Calculated properties

Within HSE06 hybrid DFT, rhombohedral CPN₃ [R3̄c] is found to have a computed min. direct gap of 1.94 eV, a density of 4.14 g/cm^3 and an energy above the convex hull of competing phases of 432 meV per atom. monoclinic Ba₂Cd(BO₃)₂ [C2/m] was studied in HSE06 hybrid DFT, where its computed min. direct gap equals 5.04 eV. double perovskite NaLa₂TaO₆ was studied in HSE06 hybrid DFT, where its computed min. direct gap equals 5.86 eV. Within HSE06 hybrid DFT, trigonal Cu₂PtBr₆ [P3̄1m] is found to have a computed min. direct gap of 1.03 eV. Within r2SCAN+rVV10, TiWO2(PO4)2 [Pc] is found to have a computed min. direct gap of 2.98 eV. Within HSE06 hybrid DFT, BeSiN2 [P-4m2] is found to have a computed min. direct gap of 4.92 eV. monoclinic Cs₂SnGeBr₆ [Cm] was studied in HSE06 hybrid DFT, where its computed min. direct gap equals 0.90 eV. Measurements on Cs2SnGeBr6 (alloy, Pm-3m) find a band gap of 1.9 eV (diffuse reflectance). ZrNF [P21/c] was studied in HSE06 hybrid DFT, where its computed min. direct gap equals 3.75 eV, its density equals 5.45 g/cm^3 and its energy above the convex hull of competing phases equals -95 meV per atom. HgIn2Se4 [I-4] was studied in HSE06 hybrid DFT, where its computed min. direct gap equals 1.45 eV and its computed SOC-corrected band gap equals 1.31 eV. Experiment gives it a band gap of 1.58 eV (experimental column of Table 2). LuCuSe2 [P3m1] was studied in r2SCAN+rVV10, where its computed min. direct gap equals 1.74 eV. Within HSE06 hybrid DFT, orthorhombic NaCaGaAs₂ [Cmc2₁] is found to have a computed min. direct gap of 0.86 eV and a density of 4.14 g/cm^3. Within HSE06 hybrid DFT, Li4TiO4 [Cmcm] is found to have a computed min. direct gap of 6.52 eV.